rev-vdW-DF2 predicts that Pb4SSe2Te [Pm] has a volume per atom of 30.4 Å³ per atom.
GFN1-xTB (tight binding) gives hexagonal boron nitride (uniaxial strain ε = -1.5% along [1-100]) a volume per atom of 9.1 Å³ per atom. In experiments on unstrained BN (P63/mmc), the volume is 9.04 Å³/atom (diffraction).
rev-vdW-DF2 predicts that MoSeTe [P-6m2] (-2.4% (0001) biaxial strain) has a volume per atom of 22.0 Å³ per atom.
GGA-PBE predicts that ordered GaAs0.5Sb0.5 [Pmm2] (-1.2% (100) biaxial strain) has a volume per atom of 26.3 Å³ per atom.